Calculated properties

monoclinic In2 N6 Sc3 Y1 [#5], Hg at the In position (site 1 of 2), 25% Hg doping
functional: HISS
computed width of the largest electronic gap close to E$_F$: 2.152 eV
computed E$_{LUMO}$ − E$_{HOMO}$: 0.811 eV
net μ$_{spin}$ per cell: 1 μB
maximum local spin moment: 0.221 μB

triclinic Cd5 Hg2 Se7 [#1], neutral Hg-site vacancy (site 1 of 2), calculated in a cell of 28 atoms
functional: r2SCAN
computed width of the largest electronic gap close to E$_F$: 0.839 eV
computed E$_{LUMO}$ − E$_{HOMO}$: 0.000 eV

stannite CZGeSe [#121], Na at the Cu position, sublattice concentration 1/8
functional: r2SCAN
computed width of the largest electronic gap close to E$_F$: 0.219 eV
computed E$_{LUMO}$ − E$_{HOMO}$: 0.139 eV
measured: undoped Cu2ZnGeSe4 (phase not stated): band gap = 1.6 eV (direct)

rhombohedral Cl12 Ni1 Sc7 [#148], Ca at the Sc position (next to 6 Cl), sublattice concentration 1/14
functional: r2SCAN
computed width of the largest electronic gap close to E$_F$: 0.404 eV
computed E$_{LUMO}$ − E$_{HOMO}$: 0.300 eV

M-yttrium orthotantalate [#15], As at the O position (3-fold site), sublattice concentration 1/16
functional: DD-PBE0
computed width of the largest electronic gap close to E$_F$: 2.107 eV
computed E$_{LUMO}$ − E$_{HOMO}$: 2.107 eV
net μ$_{spin}$ per cell: 1 μB
measured: undoped YTaO4 (C2/c): band gap = 5.0 eV (transmittance)

chalcopyrite magnesium germanium diphosphide, Ag at the Ge position, 12.5% Ag doping
functional: HSE06
remark: doubtful: the run may have ended in a false, metastable or unconverged electronic or spin state
computed width of the largest electronic gap close to E$_F$: 1.593 eV
computed E$_{LUMO}$ − E$_{HOMO}$: 0.000 eV
net μ$_{spin}$ per cell: 0.999 μB
maximum local spin moment: 0.109 μB
measured: undoped MgGeP2 (sphalerite, F-43m): band gap = 2.0 eV

orthorhombic Ba5 In4 S7 Te4 [#44], Sr at the Ba position (site 1 of 3), 20% Sr doping
functional: DD-RSH-CAM+SOC
computed width of the largest electronic gap close to E$_F$: 2.330 eV
computed E$_{LUMO}$ − E$_{HOMO}$: 2.330 eV
measured: undoped Ba5 In4 S7 Te4 (Imm2): band gap = 2.13 eV (optical absorption edge)

orthorhombic ordered In$_{1.5}$Al$_{1.5}$BN$_4$ [#35], Pb at the In position (site 2 of 2), sublattice concentration 1/6
functional: HSE06
remark: doubtful: the run may have ended in a false, metastable or unconverged electronic or spin state
computed width of the largest electronic gap close to E$_F$: 0.914 eV
computed E$_{LUMO}$ − E$_{HOMO}$: 0.000 eV
net μ$_{spin}$ per cell: 0.000 μB
maximum local spin moment: 0.000 μB

RbCN5O2 [P1], Sr substituting for Rb, 1 in 4
functional: r2SCAN
computed width of the largest electronic gap close to E$_F$: 2.581 eV
computed E$_{LUMO}$ − E$_{HOMO}$: 0.018 eV

wolframite-type MgWO4 [P2/c], Mo substituting for Mg, 1 in 4
functional: HSE06
computed width of the largest electronic gap close to E$_F$: 2.144 eV
computed E$_{LUMO}$ − E$_{HOMO}$: 0.752 eV
net μ$_{spin}$ per cell: 4 μB
measured: undoped MgWO4 (wolframite, monoclinic, P2/c): band gap = 4.06 eV

trigonal F6 In1 Na1 Ti1 [#149], O at the F position, sublattice concentration 1/18
functional: DD-r2SCANH
computed width of the largest electronic gap close to E$_F$: 4.337 eV
computed E$_{LUMO}$ − E$_{HOMO}$: 4.337 eV
net μ$_{spin}$ per cell: 1 μB
maximum local spin moment: 0.173 μB

monoclinic S4 Se3 Zn7 [#8], neutral S-site vacancy (site 1 of 4), calculated in a cell of 28 atoms
functional: r2SCAN
computed width of the largest electronic gap close to E$_F$: 2.248 eV
computed E$_{LUMO}$ − E$_{HOMO}$: 2.248 eV

monoclinic ordered AlSCl$_{0.5}$Br$_{0.5}$ [#8], Te at the S position (site 2 of 2), sublattice concentration 1/12
functional: LDA
computed width of the largest electronic gap close to E$_F$: 3.077 eV
computed E$_{LUMO}$ − E$_{HOMO}$: 3.077 eV

LN-type zinc tin trioxide, Be at the Zn position, sublattice concentration 1/8
functional: HSE06
computed width of the largest electronic gap close to E$_F$: 3.221 eV
computed E$_{LUMO}$ − E$_{HOMO}$: 3.221 eV
measured: undoped ZnSnO3 (R3c): band gap = 3.4 eV

hexagonal yttrium sesquioxide [#164], Gd at the Y position, sublattice concentration 1/18
functional: HSE06
computed width of the largest electronic gap close to E$_F$: 5.751 eV
computed E$_{LUMO}$ − E$_{HOMO}$: 5.751 eV
net μ$_{spin}$ per cell: 7 μB
maximum local spin moment: 6.910 μB
measured: undoped Y2O3 (cubic, Ia-3): band gap = 5.6 eV

La3YSc2O9 [Cm], neutral O vacancy (site 6 of 9), 45-atom cell
functional: HSE06
computed width of the largest electronic gap close to E$_F$: 3.189 eV
computed E$_{LUMO}$ − E$_{HOMO}$: 1.798 eV